Simulation summary

- Pb3S2Se in C2/m, (100) surface, 12.9 Å film: DFT-HSE06 electron affinity 3.42 eV
- quartz-type germanium dioxide: WC volume 13.3 Å³ per atom [experiment: volume = 13.54 Å³/atom (298 K, diffraction)]
- rhombohedral In4NAs3 in #160, (11-20) surface plane, 6.1 Å slab: DFT (LDA) ionization potential 5.10 eV
- orthorhombic cesium lead bromide, (010) surface plane, 9.1 Å slab: DFT-PBEsol electron affinity 2.74 eV